First-principles data

At the SCAN level, RbCaBr3 (Pm-3m) shows a theoretical bandgap of 4.79 eV.

At the r2SCAN meta-GGA level, Cs$_3$TaO$_2$S$_2$ (Imm2) (at 1.5 GPa) shows a lattice constant a of 6.700 angstrom, a b lattice parameter of 10.53 angstrom, a lattice parameter c of 7.108 angstrom, a mass density of 4.474 g cm⁻³, an average distance from each atom to its closest neighbor of 2.420 angstrom and a shortest center-to-vertex distance in the O coordination polyhedron of 1.804 angstrom.

According to DFT (PBEsol), Pt$_4$BP (P4/mmm) has a formation enthalpy of -0.26 eV/atom.

According to LAK, Ba$_2$Zn$_2$SiIn (P$\bar{6}$m2) has an average DOS within approximately ±0.2 eV of the Fermi level of 0.473 states/eV per atom.

At the MACE-MPA-0 (machine-learned potential) level, MoCo$_2$ (Cmcm) (at 15 GPa) (remark: without LO-TO splitting) shows a highest-frequency Γ mode without LO–TO splitting of 262 cm-1.

According to DFT-LDA, La$_5$AgS$_8$ (F$\bar{4}$3m) has a m$_h$* (harmonic average over directions) of 2.220 m_e.

At the HSE06 hybrid DFT level, Sn$_2$ZrS$_3$Te$_3$ (P3m1) shows an average DOS within approximately ±0.2 eV of the Fermi level of 0.146 states/eV per atom.

According to WC, Ca3PBr3 (Pm-3m) (-1% uniaxial strain along [001]) has an energy relative to the unstrained structure of 0.833 meV atom⁻¹ and a uniaxial tensile stress (negative in compression) of -0.976 GPa.

According to HSE06 hybrid DFT, CaFe2S4 (I4/m) has a volume of 23.7 Å³/atom.

According to PET-OMat-S (machine-learned potential), VNb$_2$ (I4/mmm) has a formation enthalpy of 0.06 eV/atom.

At the HSE06 hybrid DFT level, Sc$_3$SnTe$_2$ (Immm) shows a bulk modulus K of 67 GPa.

At the DFT (PBEsol) level, Ti8CuAgZn2 (I4/mmm) shows a formation enthalpy of -0.12 eV/atom.

Experimentally, Ga2AlN3 (alloy, P63mc) has a band gap of 4.09 eV (film, photoluminescence peak). At the HSE06 hybrid DFT level, Ga$_2$AlN$_3$ (I$\bar{4}$m2) shows a theoretical bandgap of 3.76 eV.

According to r2SCAN meta-GGA, BaSrBiVO$_6$ (R3) has a lowest zone-center optical phonon frequency (negative if imaginary) of 102.0 cm-1.

At the AM05 level, BaNa$_2$HfSe$_3$S (Cm) shows an electron effective mass of 0.98 m_e.

Experimentally, GeS2 (I-42d) has a volume of 22.88 Å³/atom (diffraction). At the HSE06+D3(BJ) level, GeS2 (P42/nmc) shows a volume of 21.4 Å³/atom.

At the DFT (PBEsol) level, CaZnBiH (P3m1) (remark: doubtful) shows an ε(0) of 27.4.

According to AM05, tantalum arsenide (TaAs) (I4$_1$md) (uniaxially strained by +1.5% along [001]) has an energy relative to the unstrained structure of 2.144 meV atom⁻¹ and a uniaxial tensile stress (negative in compression) of 2.493 GPa.

According to r2SCAN meta-GGA, Hf$_2$TiNbN (P4/mmm) (remark: without LO-TO splitting) has a highest-frequency Γ mode without LO–TO splitting of 578 cm-1.

When Rh (phase not stated) is measured, the band gap is 0 eV (a metal, no gap). According to HSE06 hybrid DFT, hcp Rh (P63/mmc) has a theoretical bandgap of 0.00 eV.

At the HSE06 hybrid DFT level, Cu$_2$CdGeSeSTe$_2$ (Cm) shows a formation enthalpy of -0.37 eV/atom.

At the PET-OMat-S+D3(BJ) (machine-learned potential) level, lanthanum vanadate (LaVO$_4$) (I4$_1$/a) shows an average κ$_L$ at 300 K of 4.902 W/mK and a lattice thermal conductivity (κ$_{xx}$ + κ$_{yy}$ + κ$_{zz}$)/3 at 300 K with one isotope per element of 4.905 W/mK.

According to HSE06 hybrid DFT, LaCuSi (P6$_3$/mmc) (using the LaZnSi cell parameters) (remark: without LO-TO splitting) has a highest-frequency Γ mode without LO–TO splitting of 270 cm-1.

At the mBEEF level, B$_2$NP (P$\bar{4}$m2) shows a volume of 8.5 Å³/atom.

According to HSE06 hybrid DFT, Nb$_3$Ru$_4$Mo (P4/mmm) (using the Nb$_3$W$_4$Mo cell parameters) has a theoretical bandgap of 0.00 eV.

According to r2SCAN meta-GGA, In3Ga2AlAs6 (P3m1) has a m$_h$* (harmonic average over directions) of 0.112 m_e.

At the HSE06 hybrid DFT level, LaPd4Zn (Cmmm) (-3% biaxial strain in the (100) plane) shows an average DOS within approximately ±0.2 eV of the Fermi level of 0.258 states/eV per atom, an energy relative to the unstrained structure of 21.43 meV atom⁻¹ and a half-trace of the in-plane stress tensor (compression negative) of -6.458 GPa.

At the vdW-DF2 level, Zr$_3$TiP$_2$Se$_4$ (Pm) shows a formation enthalpy of -1.26 eV/atom.

According to DSH, InGaAlP$_3$ (Cm) (using the InGaAlAs$_3$ cell parameters) has a theoretical lowest direct bandgap of 1.837 eV.

According to DFT (PBEsol), Ta$_2$W$_7$ (P$\bar{3}$m1) has a resistivity ρ at 300 K of 4.8 μΩ cm.

At the TPSSh level, Sc$_2$InAlN$_4$ (P4mm) (biaxial ε$_∥$ = +0.75%, (001) plane) shows a theoretical bandgap of 1.00 eV.

At the r2SCAN+rVV10 level, Ta$_3$Co$_2$Rh$_3$ (Cmmm) shows an average DOS within approximately ±0.4 eV of the Fermi level of 0.782 states/eV per atom and a ΔE$_{mix}$ vs. Cmmm Ta$_3$Rh$_5$ and Cmmm Ta$_3$Co$_5$ of 47.28 meV atom⁻¹.